* tetragonal SrTiO3 [I4/mcm], N substituting for O (6-fold site), 16.7% N: r²SCAN lattice constant a 5.544 Å, lattice constant c 7.957 Å, mean distance from the doped site to its 2 nearest neighbours 2.006 Å, change in volume per atom 2.077 %
* RhCu2In [I-4m2]: r²SCAN lattice constant a 3.927 Å, lattice constant c 7.376 Å
* Li2MnF5 [C2/c, No. 15], point defect Ti_Mn, site fraction 1/4: GGA-PBEsol lattice constant a 10.03 Å, lattice constant b 5.054 Å, lattice constant c 7.357 Å, mean distance from the doped site to its 4 nearest neighbours 1.864 Å, change in volume per atom 1.930 %
* Au4Ag3Bi [Pmma, No. 51], point defect Li_Au (site 1 of 2), site fraction 1/16: r²SCAN lattice constant a 9.551 Å, lattice constant b 6.245 Å, lattice constant c 5.066 Å, mean distance from the doped site to its 12 nearest neighbours 2.965 Å, change in volume per atom -0.463 %
* SrCaHf2O6 [Imm2]: r²SCAN lattice constant a 5.761 Å, lattice constant b 8.043 Å, lattice constant c 5.728 Å
* GdNiGa4 [P2_1/m, No. 11], point defect Zr_Gd, site fraction 1/4: GGA-PBEsol lattice constant a 4.024 Å, lattice constant b 6.462 Å, lattice constant c 7.801 Å, mean distance from the doped site to its 17 nearest neighbours 3.151 Å, change in volume per atom -1.765 %
* Ni11AsSi4 [P4/mmm, No. 123], pair arrangement: intermediate: r²SCAN lattice constant a 7.091 Å, lattice constant c 6.893 Å, shortest distance between the two As atoms 3.447 Å
* FePd2Se2 [Ibam, No. 72]: GGA-PBEsol lattice constant a 5.856 Å, lattice constant b 10.43 Å, lattice constant c 5.008 Å, density 9.264 g/cm³, mean distance to the nearest neighbour 2.362 Å, mean distance from Se to its 7 nearest neighbours 2.566 Å; vs observed: a = 5.96, b = 10.576, c = 5.078 Å (single crystal, 295 K, single-crystal X-ray diffraction, on the paper's own axes)
* GeBi2Se4 [R-3m, No. 166], with +0.8% equibiaxial strain parallel to (0001) in the ordered crystal's frame: GGA-PBEsol lattice constant a 3.890 Å, lattice constant c 39.63 Å
* Ca3SeC3 [P-6m2, No. 187]: r²SCAN lattice constant a 4.086 Å, lattice constant c 9.247 Å, density 2.922 g/cm³, mean distance to the nearest neighbour 2.129 Å, mean distance from Se to its 6 nearest neighbours 2.968 Å
* Cu5ZnO8 [F-43m, No. 216]: r²SCAN lattice constant a 8.243 Å
* Zr2TiGeO8 [P2, No. 3]: HSE lattice constant a 5.425 Å, lattice constant b 5.450 Å, lattice constant c 5.724 Å